formula; symmetry; system; theory; remark; result; measured
Mn2Fe3Ni5; P4/mmm; -; PBEsol+SOC; -; "density of states within about 0.2 eV of the Fermi level 1.082 states/eV per atom; largest spin moment on one atom 2.509 μB; largest orbital moment on one atom, in size 0.054 μB"; -
PuSb; Fm-3m; +2.25% biaxial strain in the (001) plane, other dimensions held; HSE06; -; "density of states within about 0.2 eV of the Fermi level 0.162 states/eV per atom; spin polarisation near the Fermi level 60.62 %; largest spin moment on one atom 4.835 μB"; unstrained PuSb (Fm-3m): ordered moment = 0.75 μB (single crystal, for Pu, neutron diffraction)
MnPd6Ta; P4/mmm; pressure: 10 GPa; GGA-PBEsol; -; "density of states within about 0.2 eV of the Fermi level 0.318 states/eV per atom; spin polarisation near the Fermi level 30.16 %; largest spin moment on one atom 3.878 μB; magnetocrystalline anisotropy (positive for an easy axis) 0.000 meV/atom; magnetocrystalline anisotropy per volume (positive for an easy axis) -0.002 MJ/m³; orbital moment of the most magnetic element 0.019 μB"; -
AgMg4Pt2; R-3m; (0001)-plane biaxial strain: -2.4%, cell clamped out of plane; r²SCAN; -; "density of states within about 0.2 eV of the Fermi level 0.340 states/eV per atom; mean in-plane stress, positive in tension -5.881 GPa"; -
Co4Ag3; R-3m; -1.5% uniaxial strain along [11-20]; GGA-PBEsol; -; "density of states within about 0.2 eV of the Fermi level 0.627 states/eV per atom; spin polarisation near the Fermi level -52.46 %; largest spin moment on one atom 1.738 μB; energy relative to the unstrained cell 2.014 meV/atom; uniaxial stress, positive in tension -3.264 GPa"; -
Hf2N5NbTi2; R-3m; (0001)-plane biaxial strain: +2.4%; HISS; -; "density of states within about 0.2 eV of the Fermi level 0.246 states/eV per atom; energy relative to the unstrained cell 18.84 meV/atom; mean in-plane stress, positive in tension 11.75 GPa"; -
Hf2CSe; P63/mmc; +2.4% biaxial strain in the (0001) plane, other dimensions held; WC; -; density of states within about 0.2 eV of the Fermi level 0.188 states/eV per atom; -
BaNiO6SrV; F-43m; -; GGA-PBEsol; -; "density of states within about 0.2 eV of the Fermi level 0.193 states/eV per atom; spin polarisation near the Fermi level 53.56 %; largest spin moment on one atom 0.723 μB"; -
O4UY; P4/mmm; (001)-plane biaxial strain: +1.6%; r²SCAN; doubtful; "density of states within about 0.2 eV of the Fermi level 0.189 states/eV per atom; spin polarisation near the Fermi level 100 %"; -
Bi2O6Zn; C2; -; SOGGA; -; density of states within about 0.2 eV of the Fermi level 0.197 states/eV per atom; -
L12 Co3Pt; -; -; r²SCAN; -; "density of states within about 0.2 eV of the Fermi level 0.693 states/eV per atom; mean Fermi velocity 4.107 10⁵ m/s; spin polarisation near the Fermi level -73.74 %; largest spin moment on one atom 2.065 μB"; -
Co4Ta2W3; P-3m1; constrained to the Ta2W3Mo4 lattice; LDA; -; "density of states within about 0.2 eV of the Fermi level 1.252 states/eV per atom; spin polarisation near the Fermi level -11.77 %; largest spin moment on one atom 1.379 μB"; -
Hf2IrSi2; C2/m; -; vdW-DF-cx; -; density of states within about 0.2 eV of the Fermi level 0.467 states/eV per atom; -
NV2Zr; Cmmm; -; MS-B86bl; -; "density of states within about 0.2 eV of the Fermi level 0.958 states/eV per atom; mean Fermi velocity 2.112 10⁵ m/s"; -
Co5Al; Amm2; spins ferromagnetic; BEEF-vdW; -; "density of states within about 0.2 eV of the Fermi level 1.012 states/eV per atom; spin polarisation near the Fermi level -60.61 %; largest spin moment on one atom 1.568 μB"; -
TiSTe; P3m1; +3.6% biaxial strain in the (0001) plane; rev-vdW-DF2; -; "density of states within about 0.2 eV of the Fermi level 0.506 states/eV per atom; energy relative to the unstrained cell 18.83 meV/atom; mean in-plane stress, positive in tension 3.746 GPa"; -